We ran r²SCAN0 on Ga5PAs3Sb (space group Imm2) and found that its calculated Eg^dir is 1.982 eV.
We ran r2SCAN meta-GGA on Ta4ON (space group I-4m2) (lattice parameters set to Ta4CN values) and found that its phonon resistivity ρph perpendicular to c at room temperature is 28.64 μΩ-cm, its ρc (phonon-limited, 300 K) is 38.01 μΩ-cm, its λ is 0.682 and its electron mean free path at room temperature is 4.654 nm.
When In3BSbAs3 (space group R3m) is calculated with DFT (PBEsol), the elastic constant C33 is 132.4 GPa, the elastic constant C44 is 26.42 GPa, the Poisson's ratio νH in the Hill approximation is 0.287, the Vickers hardness predicted by an empirical model is 4.583 GPa, the longitudinal wave velocity of the polycrystalline aggregate is 4.224 km s⁻¹ and the polycrystalline transverse sound velocity is 2.309 km s⁻¹.
We ran N12 on AgCu (space group P4/mmm) and found that its elastic constant C13 is 103.3 GPa, its elastic constant C33 is 131.4 GPa, its elastic constant C44 is 59.36 GPa, its Poisson's ratio νH in the Hill approximation is 0.353, its longitudinal wave velocity of the polycrystalline aggregate is 4.097 km s⁻¹ and its polycrystalline transverse sound velocity is 1.950 km s⁻¹.
When Nb3W2 (space group R-3m) is calculated with DFT (PBEsol), the K0 is 233 GPa.
We ran RPA@PBEsol on FeGa (space group Pm-3m) (remark: doubtful: it includes the strain energy of another functional's geometry) and found that its E_form is -0.1 eV atom⁻¹.
When Sn2HfSiO6 (space group R3) is calculated with PBEsol+SOC, the calculated Eg^dir is 3.045 eV.
When SrCaSn2Te4 (space group P2/m) is calculated with PET-OMat-S (machine-learned potential), the K0 is 36 GPa.
When CaZnSi (space group C2/m) is calculated with HSE06 hybrid DFT, the average DOS within approximately ±0.2 eV of the Fermi level is 0.201 states/eV per atom.
When zinc-blende CdSe (space group F-43m) (+3% uniaxial strain along [110]) is calculated with optB86b-vdW, the V/N is 29 Å³ per atom. Experiment gives unstrained CdSe (P63mc) a volume of 28.05 Å³/atom (diffraction).
When gamma′-GaSe (space group R-3m) (-4.5% biaxial strain parallel to (0001), zero out-of-plane strain) is calculated with DFT-LDA, the calculated Eg^dir is 1.673 eV. Experimentally, unstrained GaSe (ε, P-6m2) has a smallest direct gap of 2.03 eV (single crystal, 300 K, from excitonic lineshape fit to absorption edge, E perpendicular to c, optical absorption).
We ran DFT (PBEsol) on BaScAuTe3 (space group Cmcm) and found that its lowest optical phonon frequency at Γ (imaginary shown as negative) is -30.93 cm-1.
When MgBe2ZnSe4 (space group P-42m) is calculated with HSE06 hybrid DFT, the me* is 0.23 mₑ.
We ran MACE-MPA-0 (machine-learned potential) on Sr2ZnO2Cl2 (space group C2/m) and found that its E_form is -2.4 eV atom⁻¹.
When CuRh2 (space group I4/mmm) is calculated with HSE06 hybrid DFT, the average DOS within approximately ±0.2 eV of the Fermi level is 0.892 states/eV per atom and the average Fermi velocity is 4.149 10⁵ m/s.
When Pd3In (space group Pm-3m) (uniaxially strained by -1% along [001]) is calculated with HSE06 hybrid DFT, the lowest optical phonon frequency at Γ (imaginary shown as negative) is 115.1 cm-1.